SnS2 [I-42d], +1.2% biaxial strain in the (001) plane by WC -> volume 27.8 Å³ per atom
BiTaSe4 [I41/amd] by r2SCAN meta-GGA (remark: doubtful: it includes the strain energy of another functional's geometry) -> energy relative to the Cmmm structure -62.68 meV/atom
GdRu3 [Pm-3m] by WC -> density of states within about 0.2 eV of the Fermi level 1.288 states/eV per atom, mean Fermi velocity 4.044 10⁵ m/s, spin polarisation near the Fermi level 26.54 %, largest spin moment on one atom 6.852 μB
Ni2OSe [R-3m] by PET-OMat-S (machine-learned potential) -> elastic constant C44 61.75 GPa
Au [Fm-3m] by DFT (PBEsol) -> density of states within about 0.2 eV of the Fermi level 0.283 states/eV per atom, mean Fermi velocity 13.38 10⁵ m/s, shear modulus (Hill average) 24.59 GPa, Young's modulus (Hill average) 70.50 GPa, elastic constant C12 168.0 GPa, elastic constant C44 36.62 GPa [measured: shear modulus 28.5 GPa (polycrystal, hard-drawn), Young's modulus 82.7 GPa (wrought), C12 163.1 GPa (single crystal, 300 K, adiabatic), C44 41.95 GPa (fcc, single crystal, 300 K)]
HfTaNb2N4 [P3m1], P3m1 ordered phase, 10% dissimilar pairs by DFT (PBEsol) (remark: doubtful: the average over energy may be far from the value at the Fermi level itself, and can even change the other way) -> density of states within about 0.4 eV of the Fermi level 0.262 states/eV per atom
double perovskite LiSr2ReO6 [Fm-3m], +3% axial strain along [111] at fixed cross-section by r2SCAN+SOC -> mean electron mass 1.06 electron masses
BaPbTi2O6 [P4/mmm] by DFT (PBEsol) (remark: doubtful) -> hole mass (harmonic mean over directions) 0.839 m_e
Co2Ag3Cu [P2/m], +2.25% shear, axes [100] and [010] by DFT (PBEsol) -> computed band gap 0.00 eV
wurtzite InAs [P63mc], at 3 GPa by PBE+D3 -> volume 27.5 Å³ per atom [measured: InAs (F-43m) at ambient pressure: volume 27.79 Å³/atom (diffraction)]
gallium monosulfide [R3m] by DFT-LDA -> volume 20.6 Å³ per atom [measured: GaS (P63/mmc): volume 21.57 Å³/atom (diffraction)]
TiSSe [C2/m] by PBE+D3(BJ) -> energy of formation -1.28 eV per atom
W3MoSe6Te2 [Pmm2] by PBE+D3(BJ) -> energy of formation -0.45 eV per atom
hexagonal close-packed yttrium, pressurized to 3 GPa by DFT (PBEsol) -> density of states within about 0.2 eV of the Fermi level 1.884 states/eV per atom
LiSbTi2S6 [R3], -0.75% axial strain in the [0001] direction by DFT (PBE) -> mean transverse strain 0.217 %
MnFe2Pt [Pmm2], -3% axial strain in the [010] direction by DFT (PBE) -> net moment 2.27 μB per atom